Formula	Space group	Method	Result	measured
α-Ti	P6_3/mmc	vdW-DF2	V/N 18.1 Å3/atom	volume 17.66 Å³/atom (diffraction)
ordered Ge0.125Si0.875	P-4m2	PET-OMAD-S (machine-learned potential)	Voigt–Reuss–Hill shear modulus 49.32 GPa; E_Hill 124.0 GPa; second-order elastic constant C11 158.3 GPa; second-order elastic constant C12 36.07 GPa; second-order elastic constant C13 61.13 GPa; second-order elastic constant C33 132.3 GPa	-